DFT results

Compound; Symmetry; Case; Functional; Remark; Result; measured
tetragonal PTO; P4mm, no. 99; -; GW (G₀W₀@PBE); -; calculated smallest direct gap 3.911 eV; -
Cu3 Fe1; P4/mmm, no. 123; -; PET-OMat-S (machine-learned potential); -; formation energy 0.1 eV per atom; -
Al5 As2 N1 P2; R3m, no. 160; -; PET-MAD-S 1.6 (machine-learned potential); -; formation energy -0.6 eV per atom; -
Mo1 N6 Nb2 Ta2 V1; P-6, no. 174; -; DFT-LDA; -; formation energy -1.5 eV per atom; -
LiBeAs; P4/nmm; -; DFT (PBEsol); -; "lattice constant a 3.716 Å; lattice constant c 6.155 Å; density 3.550 g/cm³; mean distance to the nearest neighbour 2.425 Å"; a = 3.749, c = 6.219 Å (ZrSiS type, single crystal, X-ray diffraction), density 3.41 g/cm³ (ZrSiS type, single crystal)
Bi1 O6 Sc2 Ti1; R3, no. 146; -; DFT (PBEsol); without LO-TO splitting; highest zone-center phonon frequency 619 cm⁻¹; -
copper(I) oxide; Pn-3m, no. 224; +3% uniaxial strain along [110]; HSE06 hybrid DFT; -; calculated smallest direct gap 2.019 eV; unstrained Cu2O (cuprite, Pn-3m): band gap 2.17 eV (single crystal, 1.2 K, optical absorption)
Si3 Sn1; P3m1, no. 156; +3% shear strain between [11-20] and [0001]; r2SCAN meta-GGA; -; "density of states within about 0.4 eV of the Fermi level 0.143 states/eV per atom; energy relative to the unstrained cell 2.570 meV/atom; shear stress 1.172 GPa"; -
In2Al2PBi3; Pmm2; -; DFT (PBEsol); doubtful; "shear modulus (Hill average) 20.87 GPa; Young's modulus (Hill average) 54.22 GPa; Poisson's ratio (Hill average) 0.299; longitudinal speed of sound in a polycrystal 3.415 km/s; transverse speed of sound in a polycrystal 1.830 km/s; elastic Debye temperature 192.9 K"; -
Al2 Ca1; P6/mmm, no. 191; started as P-3m1; DFT-LDA; doubtful; mean Fermi velocity 7.422 10⁵ m/s; -
D022 zirconium trialuminide; I4/mmm, no. 139; -; DFT (PBEsol); -; volume 17 Å³ per atom; -
Mo1 O6 W1; -; freestanding sheet, -1.5% biaxial strain in its plane; HSE03; doubtful; ionization potential 9.1 eV; -
C3 Ge3 Si5 Sn1; P3m1, no. 156; -; GFN1-xTB (tight binding); -; volume 17 Å³ per atom; -
PbSnO3; I4/m; -; MACE-MPA-0 (machine-learned potential); -; energy relative to the Pm-3m structure -3.12 meV/atom; -
Cd4 S1 Se2 Te1; P3m1, no. 156; -; HSE06 hybrid DFT; -; calculated band gap 0.7 eV; -
Hf1 Pt1 S1 Se3; P3m1, no. 156; -; r2SCAN+D3(BJ); -; volume 23 Å³ per atom; -
cesium bromide; P63/mmc, no. 194; -; WC; -; volume 57 Å³ per atom; -
InGaN2; P3m1; -1% biaxial strain in the (0001) plane; DFT (PBEsol); -; calculated smallest direct gap 0.293 eV; In0.5Ga0.5N (alloy, wurtzite, P63mc): band gap 1.75 eV (film, 295 K, optical absorption)
P1 Sb1 Zn3; Pmm2, no. 25; -; DFT (PBE); -; density of states within about 0.2 eV of the Fermi level 0.174 states/eV per atom; -
Br3 Cs2 I3 Pb2; Pmm2, no. 25; on the lattice of Cs2Pb2Cl3I3; HSE06@PBE; -; calculated band gap 1.9 eV; Br3 Cs2 I3 Pb2 (alloy, Pnma): band gap 2.17 eV (film, 295 K, optical absorption)
Mg1 O6 Zn5; P31m, no. 157; -; optB88-vdW; -; hole mass (harmonic mean over directions) 0.570 m_e; -
HfWO5; Pmn21; -; RPBE; doubtful; hole mass (harmonic mean over directions) 3.885 m_e; -
C6 Fe3 La2; Cmmm, no. 65; -; DFT (PBE); -; formation energy 0.2 eV per atom; -
Hg4 Se1 Te3; P-43m, no. 215; -3.6% uniaxial strain along [111]; PBE+D3; doubtful: the gap is so narrow that the bands may be crossed or inverted; calculated smallest direct gap 0.081 eV; -
B2 YZn; Pm-3m, no. 221; -; DFT-LDA; -; volume 21 Å³ per atom; volume 22.56 Å³/atom (diffraction)
Al1 Ta1 W4 Zr2; P4/mmm, no. 123; on the lattice of TaNb2W4Al; DFT (PBEsol); -; calculated band gap 0.0 eV; -
AlIn2GaO6; R3; -; DFT (PBE); -; calculated band gap 1.9 eV; -
Ga1 Ge2 Sb1 Te5; P3m1, no. 156; -1% biaxial strain in the (0001) plane; rev-vdW-DF2; -; "density of states within about 0.2 eV of the Fermi level 0.320 states/eV per atom; energy relative to the unstrained cell 1.480 meV/atom; mean in-plane stress, positive in tension -0.695 GPa"; -
InScO3; R-3c; -; MACE-MPA-0+D3(BJ) (machine-learned potential); -; bulk modulus 142 GPa; -
C1 Ru3 Zr1; Pm-3m, no. 221; at 4 GPa; DFT (PBEsol); -; volume 13 Å³ per atom; -
β-gallium(III) oxide; -; -; GFN1-xTB (tight binding); -; volume 11 Å³ per atom; volume 10.44 Å³/atom (273 K, diffraction)
PdNi3GeSi3; Pm; at 4 GPa; DFT (PBE); -; density of states within about 0.2 eV of the Fermi level 0.324 states/eV per atom; -